crystal & space group & case & theory & remark & result & measured \\
\hline
2H-WSe2 & #194 & +3% shear, axes [11-20] and [0001] & GFN1-xTB (tight binding) & - & theoretical lowest direct band-gap energy E_dir 1.968 eV & unstrained WSe2 (2H, P63/mmc): smallest direct gap = 1.71 eV (77 K, A exciton transition energy, exciton binding not added) \\
trigonal Sn2BaTe3 & #164 & - & TM & - & theoretical lowest direct band-gap energy E_dir 0.740 eV & - \\
15R-SiC & R3m & -0.8% biaxial strain in the (11-20) plane & vdW-DF-C09 & - & theoretical lowest direct band-gap energy E_dir 3.175 eV & unstrained SiC (cubic, F-43m): smallest direct gap = 6.0 eV (300 K) \\
monoclinic Bi2BaO4 & #12 & (100)-plane biaxial strain: +2.4%, cell clamped out of plane & PBEsol+D3(BJ) & - & theoretical lowest direct band-gap energy E_dir 2.625 eV & - \\
rock-salt CdS & #225 & - & AM05 & - & theoretical lowest direct band-gap energy E_dir 1.909 eV & CdS (P63mc): band gap = 2.4 eV (295 K) \\
monoclinic Cd2CaCs2S4 & #12 & +2.4% [100] uniaxial strain, lateral dimensions fixed & r²SCAN+SOC & - & theoretical lowest direct band-gap energy E_dir 2.431 eV & - \\
rhombohedral PdKCsH2 & #160 & - & HSEsol & - & theoretical lowest direct band-gap energy E_dir 2.730 eV & - \\
tetragonal BaSiN2 & #122 & - & GW (G0W0 from r²SCAN) & - & theoretical lowest direct band-gap energy E_dir 3.618 eV & BaSiN2 (Cmce): optical gap = 4.1 eV (roughly, at an unstated temperature) \\
tetragonal Al4InN5 & #82 & - & GW (G0W0 from r²SCAN) & - & theoretical lowest direct band-gap energy E_dir 4.378 eV & Al0.8In0.2N (alloy, P63mc): band gap = 4.44 eV (film, in the basal plane, 300 K, spectroscopic ellipsometry) \\
rhombohedral Al2GaScN4 & #160 & ε_biax = +2.25% in the (0001) plane & HSE06 & - & theoretical lowest direct band-gap energy E_dir 3.705 eV & - \\
Be3Zn2Se2Te3 & R3m & - & PBEsol & - & theoretical lowest direct band-gap energy E_dir 1.065 eV & - \\
orthorhombic Cu2LiCsBr4 & #23 & +0.5% uniaxial strain parallel to [100] & DD-RSH-CAM & doubtful: the differences between the cells may be largely numerical noise or rounding & theoretical lowest direct band-gap energy E_dir 6.511 eV & - \\
orthorhombic AgLaOS & #67 & at the lattice parameters of LaAuOS & PBE0 & - & theoretical lowest direct band-gap energy E_dir 3.395 eV & - \\
SrPdBr6 & R-3m & - & r²SCAN & - & theoretical lowest direct band-gap energy E_dir 0.526 eV & - \\
rhombohedral FeBiO3 & #161 & (0001)-plane biaxial strain: -3%, cell clamped out of plane & PBEsol0 & - & theoretical lowest direct band-gap energy E_dir 4.366 eV; highest spin magnetic moment among all atomic sites 4.006 μB; ΔE vs. the undeformed cell 28.39 meV per atom; average of the two in-plane principal stresses (tension taken as positive) -13.53 GPa & unstrained FeBiO3 (perovskite, R3c): ordered moment = 3.7 μB (for Fe, neutron diffraction) \\
perovskite MgKF3 & #221 & - & HSE06 & - & theoretical lowest direct band-gap energy E_dir 9.764 eV & - \\
Cd5ZnS5Te & Cm & - & HSE06 & - & theoretical lowest direct band-gap energy E_dir 0.370 eV; harmonic average of the effective mass of holes over crystal directions 0.310 m_0 & - \\
rhombohedral LaBaNO & #160 & (10-10)-plane biaxial strain: +1.5%, cell clamped out of plane & HSE06 & - & theoretical lowest direct band-gap energy E_dir 2.085 eV; ΔE vs. the undeformed cell 5.601 meV per atom; average of the two in-plane principal stresses (tension taken as positive) 2.897 GPa & - \\
monoclinic Zn4SSeTe2 & #8 & -3% uniaxial strain parallel to [010] & HSE06 & - & theoretical lowest direct band-gap energy E_dir 1.183 eV; ΔE vs. the undeformed cell 5.446 meV per atom; tension-positive uniaxial stress -2.345 GPa & - \\
triclinic SiGeN2O & #1 & ε_biax = +0.75% in the (001) plane & PBEsol & - & theoretical lowest direct band-gap energy E_dir 3.557 eV & - \\
β-cristobalite AlPO4 & #216 & - & PBE0-1/3 & - & theoretical lowest direct band-gap energy E_dir 8.769 eV & - \\
tetragonal GeS2 & #122 & - & MGGAC & - & theoretical lowest direct band-gap energy E_dir 3.742 eV & - \\
CsRhTe2 & R-3m & - & HSE06 & - & theoretical lowest direct band-gap energy E_dir 1.187 eV & - \\
trigonal Zn2BeSe3 & #156 & under an applied pressure of 1 GPa & r²SCAN & - & theoretical lowest direct band-gap energy E_dir 2.542 eV & - \\